DFT results

Compound  Space group  Case  experiment  Method  Remark  Result
CsZn2GaSe4  No. 23  -  -  HSE06  without LO-TO splitting  top optical phonon 341 cm⁻¹
Nb  Im-3m  -0.75% uniaxial strain along [001]  unstrained Nb (Im-3m): volume = 18.56 Å³/atom (diffraction)  vdW-DF2  -  volume 19.2 Å³ per atom
FeIr7  Fm-3m  at 20 GPa  -  r2SCAN  not the ground state  lowest optical phonon at the zone centre (negative if imaginary) 97.54 cm⁻¹
orthorhombic TaNi$_{2}$B$_{4}$  No. 71  -  -  rVV10  doubtful: it includes the strain energy of another functional's geometry  energy of formation -0.35 eV per atom
BeCd2Te3  Cc  -  -  PBEsol  -  lattice constant a 7.538 Å; lattice constant b 13.20 Å; lattice constant c 7.489 Å; density 5.798 g/cm³; mean distance to the nearest neighbour 2.557 Å; β of the conventional cell 108.6 °
tetragonal SrCa$_{2}$Zn  No. 123  -  -  PBEsol  -  resistivity at 300 K 22.3 μΩ cm
orthorhombic ordered Mg$_{0.25}$Zn$_{0.75}$Se  No. 38  -  -  HSE12s  doubtful: it includes the strain energy of another functional's geometry  energy of mixing from MgSe and ZnSe in the P42/mnm structure 7.519 meV/atom
monoclinic ordered BiSeI$_{0.5}$Br$_{0.5}$  No. 6  +1.6% uniaxial strain along [001]  -  MACE-MPA-0+D3(BJ) (machine-learned potential)  without LO-TO splitting  top optical phonon 175 cm⁻¹
In4PSb3  P3m1  -  -  PBEsol  -  elastic constant C33 92.21 GPa; elastic constant C44 17.84 GPa; Poisson's ratio (Hill average) 0.303; Vickers hardness (empirical estimate) 3.178 GPa; longitudinal speed of sound in a polycrystal 3.677 km/s; transverse speed of sound in a polycrystal 1.954 km/s
hexagonal SrCu$_{2}$Al$_{9}$  No. 191  -  -  rMS-RPBEl  -  calculated band gap 0.00 eV
tetragonal La$_{2}$Zr$_{2}$O$_{5}$Se$_{2}$  No. 139  at 6 GPa  -  HSE06  -  calculated smallest direct gap 2.564 eV
orthorhombic Cu$_{2}$Si  No. 71  -  -  rVV10  -  energy of formation 0.08 eV per atom
W4Se5Te3  P3m1  -  -  optB86b-vdW  -  energy of formation -0.33 eV per atom
BaSnF6  R-3m  -  -  HSE06  -  calculated band gap 7.61 eV
V6Mo  R-3  -3% biaxial strain in the (0001) plane  -  PBEsol  -  density of states within about 0.2 eV of the Fermi level 1.373 states/eV per atom
trigonal Cd$_{3}$Zn$_{3}$SeTe$_{5}$  No. 156  +2% uniaxial strain along [0001]  -  r2SCAN  -  lowest optical phonon at the zone centre (negative if imaginary) 20.99 cm⁻¹
tetragonal YRhCoP$_{2}$  No. 119  -  -  HSE06  not the ground state  lowest optical phonon at the zone centre (negative if imaginary) 120.4 cm⁻¹
tetragonal ordered Cs$_{0.5}$Na$_{0.5}$MgSb$_{0.25}$As$_{0.75}$  No. 107  -2.4% biaxial strain in the (001) plane  -  r2SCAN  -  volume 29.8 Å³ per atom
trigonal InAuNiSn  No. 156  +0.75% biaxial strain in the (11-20) plane  -  PBEsol  -  volume 19.3 Å³ per atom
tetragonal CsRbTe  No. 129  -  -  PBEsol+D3(BJ)-ATM  doubtful  hole mass (harmonic mean over directions) 1.889 m_e
orthorhombic RhGaS  No. 31  -1% uniaxial strain along [010]  -  optB86b-vdW  -  calculated smallest direct gap 0.642 eV
tetragonal LiNbO$_{3}$  No. 99  -  LiNbO3 (R3c): volume = 10.61 Å³/atom (293 K, diffraction)  r2SCAN  -  volume 12.6 Å³ per atom
orthorhombic Sn$_{3}$PbSi$_{2}$  No. 44  on the lattice of Sn3GeSi2  -  r2SCAN  doubtful: the gap is so narrow that the bands may be crossed or inverted  calculated smallest direct gap 0.035 eV
monoclinic Ta$_{2}$VCo$_{2}$Mo  No. 12  -  -  PET-OMat-S (machine-learned potential)  -  energy of formation -0.15 eV per atom
trigonal ordered Ga$_{0.625}$In$_{0.375}$N  No. 156  -  -  GW (G0W0@r²SCAN)  -  calculated band gap 1.29 eV
Ba2AgAuO4  C2/m  -  -  PBEsol  -  energy of formation -1.47 eV per atom
InAlTe2  Cc  -  -  PET-OMAD-S (machine-learned potential)  -  lowest optical phonon at the zone centre (negative if imaginary) 24.18 cm⁻¹
orthorhombic TiMoZnAl  No. 47  -  -  SevenNet-0 (machine-learned potential)  -  bulk modulus 144 GPa
rhombohedral AgNaSn$_{2}$Cl$_{6}$  No. 146  -  -  AM05  -  calculated band gap 3.34 eV
zinc-blende BP  -  -3% biaxial strain in the (110) plane, other dimensions held  -  r2SCAN  -  energy relative to the unstrained cell 32.71 meV/atom; mean in-plane stress, positive in tension -15.73 GPa
monoclinic Ba$_{5}$SrS$_{2}$Se$_{4}$  No. 12  -  -  HSE06  -  volume 34.3 Å³ per atom
Ag2CdSiTe4  I-42m  -  -  DD-RSH-CAM  -  calculated band gap 1.17 eV